Q: What does revTPSS give for CaNi3Al2 (#191) (remark: doubtful: it includes the strain energy of another functional's geometry)?
A: The energy of formation is -0.42 eV/atom.

Task: estimate the r²SCAN+SOC result for YLi5F8 (I-4m2).
Answer: energy of formation -3.48 eV/atom

Task: estimate the SevenNet-0 (machine-learned potential) result for MgSnF6 (C2/m).
Answer: energy of formation -2.87 eV/atom

Task: estimate the HSE06 result for TaW3Ag2 (Cmmm) (remark: doubtful: it includes the strain energy of another functional's geometry).
Answer: energy of formation 0.41 eV/atom

Task: estimate the WC result for NbGa (Cmmm).
Answer: energy of formation -0.27 eV/atom

Q: What does PBEsol give for RbH2SI (#51)?
A: The energy of formation is -0.76 eV/atom.

Task: estimate the PBEsol result for HfTaSi2C4 (P3m1).
Answer: energy of formation -0.05 eV/atom

Task: estimate the LAK result for TiMoNiAu (#99).
Answer: energy of formation -0.07 eV/atom

Q: What does LDA give for TaMoCo2 (#65)?
A: The energy of formation is -0.08 eV/atom.

Task: estimate the AM05 result for VPt2Al (Fm-3m).
Answer: energy of formation -0.57 eV/atom

Task: estimate the AM05 result for Mg3Rh3Ge (#166).
Answer: energy of formation -0.47 eV/atom

Q: What does PBEsol give for InGa2AlSb4 (C2/m)?
A: The energy of formation is 0.05 eV/atom.

Task: estimate the LDA result for Zn6SeS5 (P31m) (remark: doubtful: it includes the strain energy of another functional's geometry).
Answer: energy of formation -0.85 eV/atom

Task: estimate the SevenNet-l3i5 (machine-learned potential) result for Mg2CdHgZnTe5 (#8).
Answer: energy of formation -0.57 eV/atom

Task: estimate the HSE06 result for InGa3P2Bi2 (Pm).
Answer: energy of formation -0.12 eV/atom

Task: estimate the PET-MAD-S 1.6 (machine-learned potential) result for NbVB8 (C2/m).
Answer: energy of formation -0.21 eV/atom

Task: estimate the OFR2 result for SrMg3Cd2 (P6/mmm).
Answer: energy of formation -0.18 eV/atom

Q: What does PBEsol give for Mg4Sn3GeN8 (P1) (remark: doubtful: two programs disagree under PBEsol)?
A: The energy of formation is -0.49 eV/atom.

Task: estimate the OFR2 result for Cs2CdH4 (#139).
Answer: energy of formation -0.16 eV/atom

Task: estimate the r2SCAN result for Zr2P2O (#12).
Answer: energy of formation -1.86 eV/atom

Task: estimate the MACE-MPA-0 (machine-learned potential) result for CdAg5 (#216).
Answer: energy of formation 0.09 eV/atom

Q: What does SCAN+rVV10 give for Mo2SSe2Te (P3m1)?
A: The energy of formation is -0.42 eV/atom.

Task: estimate the r2SCAN result for TlAlPAs (P-4m2).
Answer: energy of formation -0.26 eV/atom

Task: estimate the rSCAN result for LiAlO2 (R-3m) (remark: doubtful: it includes the strain energy of another functional's geometry).
Answer: energy of formation -2.80 eV/atom
Measurements on LiAlO2 (P41212) find a formation enthalpy of -1190 kJ/mol, or -3.08 eV/atom (298 K, Kubaschewski's thermochemical tables).